DFT results

## InAu$_{2}$Bi [Pm, No. 6], at 4 GPa
GGA-PBEsol results
volume: 21 Å³/atom

## Hf$_{4}$InPtN$_{2}$ [P$\bar{6}$m2, No. 187]
GGA-PBEsol results
volume: 16 Å³/atom

## half-Heusler ScAuSn
r2SCAN meta-GGA results
volume: 23 Å³/atom
experiment: volume = 22.04 Å³/atom (diffraction)

## AgCuMgSnTe$_{4}$ [I$\bar{4}$, No. 82], +2% uniaxial strain along [001]
HSE06 hybrid DFT results
volume: 32 Å³/atom